[DFT (PBEsol)] NbP (niobium phosphide) (space group I4_1md), As dopant on a P site, 1 in 18: a-axis lattice constant = 3.326 angstrom, c = 11.30 angstrom, doped-site bond distance d_avg, averaged over the 6 nearest neighbours = 2.568 angstrom, lattice volume change on a per-atom basis = 0.566 %
[PBE+D3(BJ)] BiInSb2Te6 (space group Cm): a-axis lattice constant = 20.09 angstrom, unit-cell edge length b = 4.310 angstrom, c = 7.384 angstrom, mass per unit volume = 6.984 g/cc, ⟨dNN⟩ = 3.004 angstrom, β angle of the conventional unit cell = 97.52 deg
[r2SCAN meta-GGA] zinc blende aluminium phosphide (space group F-43m): a-axis lattice constant = 5.481 angstrom, mass per unit volume = 2.338 g/cc, ⟨dNN⟩ = 2.373 angstrom, shortest interatomic distance d_min = 2.373 angstrom; vs experimental value: a = 5.45 Å (300 K), density = 2.42 g/cm³
[DFT (PBEsol)] CsI3 (space group Pnma), Te substituting for I (4-fold site), 1 in 24: a-axis lattice constant = 10.68 angstrom, unit-cell edge length b = 6.803 angstrom, c = 10.21 angstrom, lattice volume change on a per-atom basis = 0.356 %
[DFT (PBE)] Cs2O (cesium monoxide) (space group R-3m): a-axis lattice constant = 4.243 angstrom, c = 22.57 angstrom, mass per unit volume = 3.989 g/cc, ⟨dNN⟩ = 2.880 angstrom, shortest interatomic distance d_min = 2.880 angstrom; vs experimental value: a = 4.256, c = 18.99 Å (anti-CdCl2 type, single crystal, single-crystal X-ray diffraction), density = 4.65 g/cm³
[r2SCAN meta-GGA] NiSi (nickel monosilicide) (space group Pmmn): a-axis lattice constant = 2.990 angstrom, unit-cell edge length b = 3.251 angstrom, c = 4.663 angstrom, mass per unit volume = 6.358 g/cc, ⟨dNN⟩ = 2.330 angstrom, shortest interatomic distance d_min = 2.330 angstrom; vs experimental value: a = 3.021 Å (synchrotron powder XRD, on the paper's own axes); NiSi (Pnma): density = 5.93 g/cm³
[DFT (PBEsol)] WC-type tantalum monocarbide: a-axis lattice constant = 3.025 angstrom, c = 2.862 angstrom, mass per unit volume = 14.13 g/cc, ⟨dNN⟩ = 2.258 angstrom, shortest interatomic distance d_min = 2.258 angstrom; vs experimental value: TaC (Fm-3m): density = 14.3 g/cm³ (298 K)
[DFT (PBEsol)] SrZrB4C4 (space group P4/m), Y substituting for Sr, 1 in 4: a-axis lattice constant = 5.336 angstrom, c = 3.457 angstrom, doped-site bond distance d_avg, averaged over the 16 nearest neighbours = 2.648 angstrom, lattice volume change on a per-atom basis = -1.498 %